Formula  Symmetry  Case  Method  Result  experiment
rock-salt BaTe  Fm-3m  -  LDA  unit cell dimension a 6.874 Å  a = 6.99 Å (powder, X-ray diffraction)
hexagonal IrRu$_5$  P$\bar{6}$m2, no. 187  -  PBEsol  unit cell dimension a 2.697 Å; unit-cell parameter c 12.80 Å  -
trigonal ordered Cd$_{0.5}$Zn$_{0.5}$Se  P3m1, no. 156  -  PBEsol  unit cell dimension a 4.126 Å; unit-cell parameter c 6.837 Å; density 5.531 g/cm^3; mean nearest-neighbor separation 2.492 Å; min. internuclear distance 2.439 Å  -
Cu  Fm-3m  -  PBE  unit cell dimension a 3.632 Å  a = 3.61 Å (cubic)
Co2NiSi6  P-3m1  -  PBEsol  unit cell dimension a 3.759 Å; unit-cell parameter c 9.267 Å  -
orthorhombic AsCoCuGa  Pmn2$_1$, no. 31  silicon substitutional on gallium (SiGa), 1 in 8  PBE  unit cell dimension a 3.408 Å; b lattice parameter 5.663 Å; unit-cell parameter c 5.865 Å; mean distance between the dopant and its 8 nearest neighbours 2.537 Å; ΔV/V (per-atom volumes) -0.712 %  -
orthorhombic AlAs$_2$Ga$_2$N  Imm2, no. 44  -  PBE  unit cell dimension a 3.743 Å; b lattice parameter 3.833 Å; unit-cell parameter c 15.65 Å; density 4.887 g/cm^3; mean nearest-neighbor separation 2.243 Å; min. internuclear distance 2.033 Å  -
cubic PtZn$_2$  Fm$\bar{3}$m, no. 225  gold substitutional on platinum (AuPt), 1 in 8  PBE  unit cell dimension a 6.000 Å; mean distance between the dopant and its 8 nearest neighbours 2.673 Å; ΔV/V (per-atom volumes) 1.096 %  -
beta-silicon nitride  -  gallium substitutional on silicon (GaSi), 1 in 12  r2SCAN  unit cell dimension a 7.659 Å; unit-cell parameter c 2.923 Å; mean distance between the dopant and its 4 nearest neighbours 1.873 Å; ΔV/V (per-atom volumes) 2.341 %  -
marcasite-type ruthenium diantimonide  -  -  PBEsol  unit cell dimension a 5.956 Å; b lattice parameter 6.662 Å; unit-cell parameter c 3.175 Å  a = 5.951, b = 6.674, c = 3.179 Å (X-ray diffraction, on the paper's own axes)
C40 niobium digermanide  -  -  PBE  unit cell dimension a 5.005 Å; unit-cell parameter c 6.822 Å; density 8.017 g/cm^3; mean nearest-neighbor separation 2.689 Å; min. internuclear distance 2.683 Å  a = 4.957 Å (CrSi2 type), density = 8.2 g/cm³ (CrSi2 type, x-ray density)
HfZrCN  R3m  W substituting for Zr, 1 in 7  r2SCAN  unit cell dimension a 3.243 Å; unit-cell parameter c 15.95 Å; mean distance between the dopant and its 6 nearest neighbours 2.292 Å; ΔV/V (per-atom volumes) -1.431 %  -
Co2Ni3Si10  C2/m  Fe substituting for Ni (site 2 of 2), 1 in 6  PBE  unit cell dimension a 6.599 Å; b lattice parameter 19.01 Å; unit-cell parameter c 3.807 Å; mean distance between the dopant and its 8 nearest neighbours 2.311 Å; ΔV/V (per-atom volumes) -0.442 %  -
monoclinic Bi$_2$Cl$_8$Hg$_3$S$_2$  C2/m, no. 12  lead substitutional on bismuth (PbBi), 16.7% Pb  r²SCAN+D3(BJ)  unit cell dimension a 13.03 Å; b lattice parameter 7.425 Å; unit-cell parameter c 9.294 Å; mean distance between the dopant and its 7 nearest neighbours 2.827 Å; ΔV/V (per-atom volumes) -0.049 %  -
cubic indium nitride  -  -  PBEsol  unit cell dimension a 4.989 Å  a = 4.98 Å (3C, 298 K)
trigonal AsCuGaPt  P3m1, no. 156  -  PBEsol  unit cell dimension a 3.811 Å; unit-cell parameter c 5.153 Å; density 10.33 g/cm^3; mean nearest-neighbor separation 2.522 Å; min. internuclear distance 2.510 Å  -